Computed values

| formula | symmetry | case | theory | calculated band gap [eV] | experiment |
|---|---|---|---|---|---|
| Pd4Te3SeI8 | Cm | - | SOGGA11-X | 1.5 | - |
| monoclinic Ag2ZnS2 | P21/c | - | HSE06 | 1.5 | - |
| hexagonal Hf3Zr3PdSb2 | P-62m | - | SCAN | 0.0 | - |
| alpha-N | Pa-3 | -3.6% [110] uniaxial strain, lateral dimensions fixed | LDA | 6.9 | N2 (Pa-3): optical gap = 8.5 eV (film, 6 K, VUV absorption) |
| orthorhombic GaB3N4 | Imm2 | - | LDA | 1.4 | - |
| orthorhombic IrMoO5 | Amm2 | P = 8 GPa | GGA-PBEsol | 0.0 | - |
| monoclinic TaTi2S2Se4 | Cm | with the lattice vectors of TaSn2S2Se4 | PBEsol+DMFT | 0.0 | - |
| rhombohedral CrF6 | R-3 | P = 4 GPa | r2SCAN50 | 6.0 | - |
| tetragonal Cu2HgSnS4 | I-42m | (001)-plane biaxial strain: -3% | HSE06 | 0.8 | unstrained Cu2HgSnS4 (I-42m): band gap = 0.9 eV (powder, diffuse reflectance) |
| Pd2In3 | P-3m1 | +1.2% biaxial strain in the (0001) plane | rSCAN | 0.0 | - |
| monoclinic ordered YAuSi0.25Ge0.75 | Cm | +2.4% biaxial strain parallel to (010), zero out-of-plane strain | GGA-PBEsol | 0.0 | - |
| orthorhombic C12H8O4S4 | C2221 | +2.4% biaxial strain parallel to (001), zero out-of-plane strain | rVV10 | 1.4 | - |
| orthorhombic ordered TiSi0.5Ge0.5 | Pmmm | [001]–[100] shear strain: +3% | LDA | 0.0 | - |
| SbBTe | R-3m | - | HISS | 0.0 | - |
| ordered Sn0.5Ge0.5Bi2Se4 | - | two-dimensional (2D) nanosheet | HSEsol | 0.2 | - |
| orthorhombic OF2 | Pnma | P = 4 GPa | HSEsol | 4.9 | - |
| monoclinic Ru7Al3 | C2/m | with the lattice vectors of Ru7Ga3 | HSE06 | 0.0 | - |
| ScZr2NbC4 | Imma | - | HSE06 | 0.0 | - |
| Nb2O5 | Pmma | -2% biaxial strain in the (001) plane | HSE06 | 2.8 | unstrained Nb2O5 (U3O8 type): band gap = 3.3 eV |
| AgH4WNTe4 | I-4 | - | SCAN | 0.7 | - |
| tetragonal Cs2Cd2SbBi | P4mm | - | HSE06 | 0.0 | - |
| tetragonal K5AgO2Te | P4/mmm | - | AM05 | 1.6 | - |
| orthorhombic HfZr2PtAu2Al3 | Amm2 | -4.5% biaxial strain parallel to (001), zero out-of-plane strain | LDA | 0.0 | - |
| C18H12Br4 | P-1 | - | vdW-DF-cx | 1.5 | - |
| tetragonal ordered Al0.8Ga0.2As | I-4 | - | LDA | 1.4 | - |
| orthorhombic Cs2ZnSi | Cmcm | (001)-plane biaxial strain: -3% | SCAN | 0.8 | - |
| cubic ordered Na0.25Li0.75TaO3 | Im-3 | - | DD-r2SCANH | 5.1 | - |
| trigonal Mn2Ga2Si | P-3m1 | - | r²SCAN | 0.0 | - |
| tetragonal CuGa2PSe2 | I-4m2 | - | HSE06 | 1.3 | - |
| orthorhombic EuZnIn | Imm2 | +1.6% biaxial strain parallel to (001), zero out-of-plane strain | HSE06 | 0.0 | - |
| BaGa2B2Se7 | R32 | - | GGA-PBEsol | 1.2 | - |
| triclinic C6H4F8N2O6 | P-1 | - | rVV10 | 4.2 | - |